DFT results

crystal, symmetry, theory, remark, result
Cd2PaVO6, R3, r²SCAN, -, magnetic moment at the Pa site 0.05 μ_B; magnetic moment at the V site 1.51 μ_B
Sr2InSbS5, #36, r2SCAN + spin-orbit coupling, -, valence-band spin-splitting energy 2 meV; spin splitting ΔCB 6 meV
C12H32Er2O22, #2, r2SCAN+rVV10, -, electron effective mass 5.10 m₀
Y12Co5Te, #71, r²SCAN, -, avg. Bader charge (Y) 1.14 e; avg. Bader charge (Co) -2.15 e; avg. Bader charge (Te) -1.71 e
Ta3Te2Se4, #187, r2SCAN+rVV10, -, D(EF) 0.47 per eV per atom
Ca8Mn6Ti2O23, #25, r2SCAN+U, -, Ca 3d PDOS at EF (states/eV/Ca atom) 0.001; Mn 3d PDOS at EF (states/eV/Mn atom) 0.14; Ti 3d PDOS at EF (states/eV/Ti atom) 0.002; O 2p PDOS at EF (states/eV/O atom) 0.016
Pd2RhS4, #74, r²SCAN, -, "optical dielectric constant (real part, 633 nm) 4.3; ε2 at 633 nm 16"
NdMn6Ge6, #191, r²SCAN, -, mean Bader atomic volume of neodymium 17.3 Å3; mean Bader atomic volume of manganese 12.0 Å3; mean Bader atomic volume of germanium 17.5 Å3
Y4Al2O9, #14, r²SCAN, -, avg. Bader charge (Y) 2.26 e; avg. Bader charge (Al) 2.55 e; avg. Bader charge (O) -1.57 e
Sc3Sb2O2, #12, r²SCAN, -, mean Bader atomic volume of scandium 10.7 Å3; mean Bader atomic volume of antimony 38.7 Å3; mean Bader atomic volume of oxygen 13.4 Å3
CsMgAt3, #194, r2SCAN+rVV10, -, mean Bader atomic volume of cesium 42.5 Å3; mean Bader atomic volume of magnesium 6.8 Å3; mean Bader atomic volume of astatine 55.9 Å3
YMg2Ag2, P-3m1, r²SCAN, -, "optical dielectric constant (real part, 633 nm) -4.9; ε2 at 633 nm 15"
GeSb4S7, #11, r2SCAN+rVV10, -, hydrostatic pressure coefficient of the energy gap -47.3 meV/GPa; calculated slope of Eg versus the natural logarithm of volume 1.18 eV; calculated aV (lowest direct gap) 0.67 eV; bulk modulus B 24.9 GPa
BaGeP, P21/m, r2SCAN+rVV10, -, "mean ε2 over 800–2500 nm (interband only, no Drude term) 5.7"
FePd6Zn2, #136, r²SCAN, -, ρλ along the worst axis 15.5 ×10⁻¹⁶ Ω m²; spin polarization of the current 49 %
C38H20N4O2, #2, r2SCAN+rVV10 shifted to the HSE06 gap, -, long-wavelength index of refraction 2.29; ε∞ 5.27; birefringence in the long-wavelength limit 0.987; birefringence at a wavelength of 589 nm 1.649; direct absorption edge (α = 1 μm⁻¹) 1.31 eV; calculated absorption onset energy minus bandgap 0.02 eV
Cs2K2CdAs2, #166, r2SCAN+rVV10, -, mean Bader atomic volume of cesium 43.2 Å3; mean Bader atomic volume of potassium 27.1 Å3; mean Bader atomic volume of cadmium 42.8 Å3; mean Bader atomic volume of arsenic 51.9 Å3
LaPd4Pt2, #139, r²SCAN, -, shear modulus G 46.3 GPa; Young's modulus E 127 GPa; Poisson's ratio 0.37; mass density 12.9 g/cc; bulk modulus B 163 GPa; elastic anisotropy index Aᵁ 1.0
La2Pd4CuP3, #115, r²SCAN, -, size of the Cu NMR quadrupolar coupling CQ 19.2 MHz; maximum copper nuclear quadrupole resonance (NQR) frequency 9.59 MHz
Ac2CuAlO6, #123, r²SCAN, -, net magnetic moment μ 0.0 μB per atom
C32H16Cl2N8Sn, P-1, r2SCAN+rVV10, -, mean Bader atomic volume of tin 10.5 Å3; mean Bader atomic volume of carbon 9.7 Å3; mean Bader atomic volume of nitrogen 15.0 Å3; mean Bader atomic volume of hydrogen 6.7 Å3; mean Bader atomic volume of chlorine 35.3 Å3
Sc3PtGe3, #12, r²SCAN, -, cell volume per atom 18 Å^3/atom
CuAu2PS4, P1, r²SCAN, -, electron effective mass in a direction tilted 14 degrees from the c axis 0.30 m₀; me* at 6° from [111] 0.35 m₀; me* at 9° from [1−10] 0.86 m₀
BaW4O12, Im-3m, r2SCAN+U, "One compound that might be among its lowest competing phases, W8O21 (from the Materials Project, space group Pbam, with 116 atoms in its primitive cell), went uncalculated, so the energy above the hull may be too low", E_above_hull 67 meV per atom
OsSbTe, P21/c, r²SCAN, -, 44 component of the elastic stiffness tensor in Voigt notation 86.0 GPa; 55 component of the elastic stiffness tensor in Voigt notation 74.2 GPa; 66 component of the elastic stiffness tensor in Voigt notation 104 GPa; 15 component of the elastic stiffness tensor in Voigt notation 11.2 GPa; 25 component of the elastic stiffness tensor in Voigt notation -16.6 GPa; 35 component of the elastic stiffness tensor in Voigt notation -16.7 GPa
VMnSi4, #12, r²SCAN, -, bare intraband plasma frequency ħω_p 3.04 eV; unscreened plasma energy (minimum over polarisation directions) 2.55 eV; ħω of the lowest plasmon 21.44 eV; solar absorptance at zero transmittance 55 %; luminous transmittance of a 10 nm thick film 25 %; width of the hyperbolic region 0.00 eV
V3MoRu2, Cmmm, r²SCAN, -, "optical dielectric constant (real part, 633 nm) 4.9; ε2 at 633 nm 36"
orthorhombic CoP, -, HSE, -, largest unsigned sphere-projected magnetic moment among cobalt sites 0.42 μ_B
Ag6PdF8, #162, r²SCAN, -, net magnetic moment μ 0.0 μB per atom
CdAsP, #24, GW (G0W0 from r2SCAN), -, calculated smallest direct gap 1.77 eV; spectral weight of the quasiparticle peak at the VBM 0.77; QP renormalization factor Z_CBM 0.79; calculated band gap including spin-orbit coupling 1.17 eV; calculated smallest direct gap including spin–orbit coupling (SOC) 1.77 eV
KZnGaF6, #74, r2SCAN + spin-orbit coupling, -, valence-band spin-splitting energy 0.00 meV; VB spin-splitting coefficient α 0.00 eV Å; spin splitting ΔCB 0.00 meV; coefficient α of the linear-in-k spin splitting in the conduction band 0.00 eV Å
Sc4RhZn3, #47, r²SCAN, -, Sc 3d orbital occupancy per atom 2.0; centre of gravity of the occupied Sc 3d states with respect to the Fermi energy -1.77 eV; Rh 4d orbital occupancy per atom 8.4; centre of gravity of the occupied Rh 4d states with respect to the Fermi energy -2.73 eV; Zn 3d orbital occupancy per atom 9.9; centre of gravity of the occupied Zn 3d states with respect to the Fermi energy -7.26 eV